Compound, Symmetry, System, experiment, Functional, Remark, Result
Ti2MoCo, P2/m, -, -, GGA-PBEsol, -, V/N 14.0 A^3/atom
stishovite (SiO₂), "P4₂/mnm, tetragonal", -, "optical gap 8.75 eV (single crystal, 290 K, optical absorption threshold)", HSEsol, -, calculated smallest direct gap 7.456 eV
MgCd₂Zn₃O₆ (magnesium cadmium zinc oxide), "Cm, monoclinic", +2.4% (100) biaxial strain, -, HSE06@PBE, -, calculated energy band gap 2.09 eV
Pb₂BiAsO₆, "P4/mmm, tetragonal", -, -, r²SCAN, -, D(EF) 0.164 states/eV per atom
ordered HfI₁.₅Br₁.₅, "Pm, monoclinic", -, -, LDA, doubtful, "near-Fermi-level density of states (DOS, window half-width ≈ 0.2 eV) 0.378 states/eV per atom"
Fe₂CO, "R3̄m, rhombohedral", NSP calculation, -, LDA, doubtful, energy relative to the ferromagnetically initialized state 164.2 meV per Fe atom
KBSe₂, "Cm, monoclinic", under an applied pressure of 5 GPa, -, GGA-PBE, -, V/N 22.2 A^3/atom
Ag₅NS₄Cl₂, "Amm2, orthorhombic", -, -, GGA-PBEsol, without LO-TO splitting, highest Γ-point phonon frequency 514 1/cm
MgZnHf₂O₆ (magnesium zinc hafnium oxide), "R3, rhombohedral", -, -, LDA, -, C33 243.1 GPa; C44 55.98 GPa; isotropic Poisson ratio (VRH) 0.332; longitudinal acoustic velocity (polycrystalline average) 5.744 km s⁻¹; transverse sound velocity vt of the polycrystalline aggregate 2.881 km s⁻¹; elastic Debye temperature θD 431.9 K
ordered Mg₀.₅Hg₀.₅Se, "P4̄m2, tetragonal", -, -, GGA-PBE, -, heat of formation -0.69 eV per atom
1T-PtSe₂, -, +1.2% [11̄00] uniaxial strain, unstrained PtSe2 (P-3m1): volume 20.18 Å³/atom (diffraction), r2SCAN+D3(BJ)-ATM, doubtful: it relaxed to a cell whose proportions differ from the given one's by over 8%, V/N 21.4 A^3/atom
ordered Ge₁.₅Si₁.₅N₄, "C2, monoclinic", +1.6% [001] uniaxial strain, -, MACE-MPA-0 (machine-learned potential), -, E_strain 1.672 meV atom⁻¹; uniaxial stress (tension positive) 3.137 GPa